Ni2Zn2SbAs in P4mm (-1.5% uniaxial strain along [001]) was studied in DFT (PBE), where its calculated energy band gap equals 0.00 eV. rhombohedral YScAl2N4 in R-3m was studied in PET-MAD-S 1.6 (machine-learned potential), where its G_Hill equals 139.5 GPa, its isotropic Young's modulus in the Voigt–Reuss–Hill (VRH) scheme equals 340.2 GPa, its stiffness matrix element C11 equals 391.7 GPa, its stiffness matrix element C12 equals 134.2 GPa, its stiffness matrix element C13 equals 69.27 GPa and its stiffness matrix element C33 equals 487.6 GPa. Within DFT (PBE), rhombohedral Cs4BiTaCl12 in R-3m (under biaxial strain of -1% in the (0001) plane) is found to have a lattice parameter a of 7.694 Å, a lattice constant c of 38.94 Å, a crystal density of 3.361 g cm⁻³, an average nearest-neighbour interatomic distance of 2.770 Å, a minimum distance from Ta to its nearest neighbors of 2.375 Å and a longest center-to-vertex distance in the Ta coordination polyhedron of 2.375 Å. In the lab, Mg3La (Fm-3m) shows a volume of 26.16 Å³/atom (diffraction). Within r2SCAN meta-GGA, D03 Mg3La is found to have a cell volume per atom of 26.2 Å³/atom. Measurements on Sb (R-3m) find a volume of 29.99 Å³/atom (78 K, diffraction). gray antimony (Sb) was studied in DFT (PBE), where its cell volume per atom equals 31.7 Å³/atom. Within DFT (PBE), hexagonal PtPdSi in P63/mmc (same cell size and shape as PtNiSi) is found to have an average nearest-neighbour interatomic distance of 2.438 Å and a ⟨d⟩ from the Pd site to its 3 NNs of 2.309 Å. MnFePtNi in Pmmm was studied in r2SCAN meta-GGA (remark: not the ground state), where its magnetic moment per atom equals 1.88 μB per atom. Within DFT-LDA, trigonal GaAlNAs in P3m1 (remark: doubtful: differences from other cells or methods may come from unequal k-meshes, smearings or other settings; without LO-TO splitting) is found to have a maximum zone-center phonon frequency (no LO-TO splitting) of 545 cm⁻¹.